DFT results

Calculations on SiGe [Cm] with GFN1-xTB (tight binding) yield an atomic volume of 23.1 Å³ per atom.
Calculations on L10 iron palladium with DFT-PBEsol yield an atomic volume of 13.2 Å³ per atom.
Calculations on Au4Co5Sn3 [P3m1] with SevenNet-l3i5 (machine-learned potential) yield a C11 of 124.9 GPa, a C12 of 208.3 GPa, a C13 of 72.99 GPa, a C33 of 42.22 GPa and a C44 of -1.01 GPa.
With DFT-PBEsol, we obtain for YGaAlN3 [Imm2] (under biaxial strain of +2.4% in the (001) plane) an atomic volume of 11.3 Å³ per atom.
Experiment gives unstrained PtSi (Pnma) a volume of 14.95 Å³/atom (diffraction). Calculations on orthorhombic PtSi [Pnma] (-0.75% biaxial strain in the (010) plane) with DFT-r2SCAN yield an atomic volume of 15.0 Å³ per atom.
Calculations on MgZnSe2 [P-4m2] (-0.5% biaxial strain in the (100) plane) with DFT-PBE yield a cell parameter along the c axis of 5.858 Å, a density ρ of 4.098 g/cc, an avg. NN distance rNN of 2.515 Å, a minimum first-shell distance around Se of 2.494 Å, a longest Se bond length in the first coordination shell of 2.577 Å and an ε⊥ (normal to the (100) plane) of 0.417 %.
With DFT-PBEsol, we obtain for Au3La [P4/mmm] an atomic volume of 21.5 Å³ per atom.
With PET-OMat-S+D3(BJ) (machine-learned potential), we obtain for Ga3InN4 [R-3m] (at 20 GPa) an atomic volume of 9.5 Å³ per atom.
With DFT-r2SCAN, we obtain for Sr2FeSbO6 [C2/m] a magnetic moment per atom of 0.00 μB/atom.
With DFT-PBEsol, we obtain for Hf3TiO8 [Pm-3m] an atomic volume of 10.3 Å³ per atom.
With PET-OMat-S (machine-learned potential), we obtain for CuMnSb [I-4m2] (-1% uniaxial strain along [001]) an atomic volume of 18.9 Å³ per atom.
Calculations on an ultrathin sheet of Mo4S6TeSe (-1.5% in-plane biaxial strain) with PET-MAD-S 1.6 (machine-learned potential) yield a ΔE vs. the undeformed cell of 6.233 meV/atom and an average in-plane stress (tensile positive) of -2.279 N/m.
With PET-MAD-S 1.6 (machine-learned potential), we obtain for TaWMoN3 [R3] a lowest zone-center optical phonon frequency (negative if imaginary) of 156.2 cm⁻¹.
Calculations on FePtNi6 [Pmm2] (+1.5% biaxial strain in (001), no Poisson relaxation) with DFT (LDA) yield a magnetic moment per atom of 0.86 μB/atom.
With DFT-PBE, we obtain for ZrHf3Si4 [Pm] (under biaxial strain of +1.2% in the (001) plane) an atomic volume of 17.6 Å³ per atom.
With SevenNet-l3i5 (machine-learned potential), we obtain for KZnCO3F [P-6m2] a formation energy from the elements of -1.73 eV per atom.